## 3R-GaSe
HSE06 results
calculated minimum direct energy gap: 1.60 eV
observed: band gap = 2.01 eV (295 K, photoluminescence peak)

## AuScS2 (R-3m)
HSE06 results
calculated minimum direct energy gap: 3.10 eV
calculated band gap in the presence of spin-orbit coupling: 2.01 eV

## Bi2SnTe4 (R-3m)
HSE06 results
calculated minimum direct energy gap: 0.80 eV

## Sn4(C2O4)(PO4)2 (P21/c)
HSE06 results
calculated minimum direct energy gap: 3.29 eV
calculated band gap in the presence of spin-orbit coupling: 3.29 eV